Simulation summary

As measured, unstrained ScAlO3 (Pnma) has a volume of 9.30 Å³/atom (293 K, diffraction). At the LDA level, scandium orthoaluminate (ScAlO₃) (#11) (+1.5% biaxial strain in the (100) plane) shows a volume per atom of 11.6 Å^3/atom.